HSE03 predicts that vacancy-ordered double perovskite Cs2MoCl6 in Fm-3m has a max. atomic spin moment m<sub>s</sub> of 1.455 μB.
r²SCAN+rVV10 predicts that CoCl2 in C2/m (on the lattice of FeCl2) has a max. atomic spin moment m<sub>s</sub> of 2.621 μB. In experiments on unstrained CoCl2 (rhombohedral, R-3m), the ordered moment is 3.1 μB (for Co, neutron diffraction).
GGA-PBEsol predicts that NiCO<sub>3</sub> in R-3c ([11-20] axis strained uniaxially by +2%) has a max. atomic spin moment m<sub>s</sub> of 1.514 μB, an energy relative to the unstrained structure of 2.359 meV/atom and a uniaxial stress (+ tensile, − compressive) of 4.539 GPa. In the lab, NiCO3 (R-3c) shows an ordered moment of 1.9 μB (for Ni, at 4.5 K, by neutron diffraction, on a powder).
optB86b-vdW gives LaFe4Sb12 in Im-3 a max. atomic spin moment m<sub>s</sub> of 0.340 μB.
GGA-PBEsol gives O3-KCrS<sub>2</sub> a max. atomic spin moment m<sub>s</sub> of 2.741 μB. Experimentally, it has an ordered moment of 3.04 μB (for Cr, powder neutron diffraction).
GGA-PBE predicts that La3Mn3Sn4 in Fdd2 has a max. atomic spin moment m<sub>s</sub> of 3.490 μB.
LDA+U predicts that CdMnTi<sub>2</sub>O<sub>6</sub> in R3 (+3.6% [11-20]/[0001] shear strain) has a max. atomic spin moment m<sub>s</sub> of 4.590 μB.
PBE+U predicts that Ba<sub>4</sub>ZrMn<sub>3</sub>O<sub>12</sub> in R-3m has a max. atomic spin moment m<sub>s</sub> of 3.030 μB.
rSCAN gives ordered MnSe<sub>0.5</sub>Te<sub>0.5</sub> in P2/m ([001] axis strained uniaxially by -3%) a max. atomic spin moment m<sub>s</sub> of 4.247 μB.
revPBE gives MnSe in Pmc21 (-3% uniaxial strain along [100]) a max. atomic spin moment m<sub>s</sub> of 3.830 μB.
PBE+U predicts that Cs3FeCo2F9 in P63/mmc has a max. atomic spin moment m<sub>s</sub> of 3.810 μB.
GGA-PBEsol gives Cs4MnAs2Cl12 in R-3m (+1.5% uniaxial strain along [1-100]) a max. atomic spin moment m<sub>s</sub> of 4.204 μB, an energy relative to the unstrained structure of 0.488 meV/atom and a uniaxial stress (+ tensile, − compressive) of 0.349 GPa.
vdW-DF-C09 gives AgFeO<sub>2</sub> in Cmcm (+3% strain along the [100] axis, no transverse cell relaxation) a max. atomic spin moment m<sub>s</sub> of 3.825 μB.
PBE+U gives Gd<sub>2</sub>Ga<sub>3</sub>Ge<sub>4</sub> in Cmce a max. atomic spin moment m<sub>s</sub> of 6.930 μB.
GGA-PBE gives K<sub>2</sub>InNiP<sub>2</sub> in Cmce a max. atomic spin moment m<sub>s</sub> of 0.000 μB.
GGA-PBE gives Mn<sub>8</sub>Ni<sub>6</sub>P<sub>7</sub> in P-6 a max. atomic spin moment m<sub>s</sub> of 3.670 μB.
HSE gives Fe<sub>3</sub>SO<sub>6</sub> in R3 a max. atomic spin moment m<sub>s</sub> of 4.050 μB.
r²SCAN gives Na<sub>2</sub>Li<sub>3</sub>CrF<sub>8</sub> in R-3m a max. atomic spin moment m<sub>s</sub> of 2.870 μB.
GGA-PBE predicts that Fe<sub>6</sub>AgGe<sub>4</sub> in R-3m has a max. atomic spin moment m<sub>s</sub> of 2.060 μB.
GGA-PBEsol predicts that BaNi<sub>2</sub>As<sub>2</sub>O<sub>8</sub> in R-3 has a max. atomic spin moment m<sub>s</sub> of 1.521 μB. Measurements on it find an ordered moment of 2 μB (for Ni, 4.2 K, neutron diffraction).
GGA-PBEsol gives alpha-Cr<sub>2</sub>O<sub>3</sub> (ε<sub>biax</sub> = +0.5% in the (0001) plane) a max. atomic spin moment m<sub>s</sub> of 2.445 μB, an energy relative to the unstrained structure of 0.273 meV/atom and a mean biaxial stress (tension positive) of 1.177 GPa. In the lab, unstrained Cr2O3 (corundum, R-3c) shows an ordered moment of 2.76 μB (for Cr).
r²SCAN predicts that Co<sub>3</sub>As<sub>4</sub>O<sub>14</sub> in P-1 has a max. atomic spin moment m<sub>s</sub> of 3.030 μB.
GGA-PBEsol gives B2 GdCd (using the CaCd cell parameters) a max. atomic spin moment m<sub>s</sub> of 6.936 μB.
PBE+U predicts that K<sub>6</sub>MnO<sub>4</sub> in P6<sub>3</sub>mc (ferromagnetic order) has a max. atomic spin moment m<sub>s</sub> of 4.412 μB.